First-principles data

1. monoclinic MgGaAs [C2, no. 5], (100) face, 7.4 Å film: DFT-PBEsol electron affinity (EA) 4.43 eV
2. cubic cadmium polonide (CdPo) [F4̄3m, no. 216], (110) face, 7.1 Å film: r²SCAN+D3(BJ) electron affinity (EA) 3.85 eV
3. monoclinic PtSSe [Pm, no. 6], two-dimensional (2D) nanosheet, 2 layers: r²SCAN+D3(BJ) electron affinity (EA) 4.72 eV
4. rhombohedral Zn₂In₂O₅ [R3m, no. 160], (112̄0) face, 3.4 Å film: r²SCAN+D3(BJ)-ATM electron affinity (EA) 4.50 eV
5. orthorhombic Ga₂BN₃ [Imm2, no. 44], (100) face, 7.4 Å film: r²SCAN+rVV10 electron affinity (EA) 3.54 eV
6. monoclinic Cu₂HfSe₃ [P2₁/m, no. 11], two-dimensional (2D) nanosheet, 1 layer: rVV10 electron affinity (EA) 4.54 eV
7. orthorhombic MgZn₂O₃ [C222₁, no. 20], (110) face, 12.9 Å film: DFT (LDA) electron affinity (EA) 5.12 eV
8. Y2AsSb [P63/mmc], (11-20) surface, 8.3 Å film: hybrid DFT (HSE06) electron affinity (EA) 3.78 eV
9. HfSeHBr [R3m], sheet, 3 layers: rVV10 (remark: doubtful) electron affinity (EA) 6.21 eV
10. MgZnS2 [Pmn21], (110) surface, 10.1 Å film: HSE03 electron affinity (EA) 3.07 eV
11. trigonal KFeMo₂O₈ [P3̄m1, no. 164], (101̄0) face, 9.8 Å film: LDA+U electron affinity (EA) 4.85 eV
12. trigonal silver indium diselenide (AgInSe₂) [P3m1, no. 156], (112̄0) face, 6.4 Å film: DFT (LDA) electron affinity (EA) 4.83 eV
13. γ-InSe [R3m], sheet, 3 layers: DFT (LDA) electron affinity (EA) 5.08 eV [experiment: InSe (layered, R3m): electron affinity = 4.45 eV (few layers)]
14. SnPtO₄, two-dimensional (2D) nanosheet: HSEsol electron affinity (EA) 4.89 eV
15. FrNa2SbS4 [I-42m], (100) surface, 11.0 Å film: hybrid DFT (HSE06) electron affinity (EA) 3.11 eV
16. Cs2IrFCl5 [I4mm], (100) surface, 3.6 Å film: HSE03 (remark: doubtful: this k-mesh is coarse for a metal) electron affinity (EA) 5.20 eV